Simulation summary

Task: estimate the r2SCAN+SOC result for Cu2ScInS3Te in P1.
Answer: hole mass (harmonic mean over directions) 0.539 m_e

Q: What does LDA give for Ba₄Sr₂ZrO₈ in I4/mmm, No. 139?
A: The mean electronic relative permittivity is 3.901, the long-wavelength refractive index (mean over directions) is 1.975 and the birefringence (extraordinary less ordinary index) is 0.004.

Q: What does r2SCAN+D3(BJ) give for GeF₄ in I-43m, No. 217?
A: The lowest optical phonon at the zone centre (negative if imaginary) is 138.3 cm⁻¹.

Task: estimate the r2SCAN+rVV10 result for CoAsO₄ in C2/m, No. 12 ((100) in-plane biaxial strain of +2.4%).
Answer: energy relative to the unstrained cell 19.05 meV/atom and mean in-plane stress, positive in tension 12.04 GPa

Task: estimate the MACE-MPA-0 (machine-learned potential) result for Au₃Zn in P6₃/mmc, No. 194.
Answer: bulk modulus 124 GPa

Q: What does PET-OMAD-S (machine-learned potential) give for Y2HfP3 in P-3m1?
A: The volume is 20.2 Å³/atom.

When unstrained MgTe (P63mc) is measured, the volume is 33.00 Å³/atom (diffraction).
Task: estimate the r2SCAN result for MgTe in R3m (+1% biaxial strain in the (0001) plane).
Answer: volume 34.2 Å³/atom

Task: estimate the SCAN+rVV10 result for Pd4Mo in R-3m (on the lattice of Ta4Mo).
Answer: density of states within about 0.2 eV of the Fermi level 0.790 states/eV per atom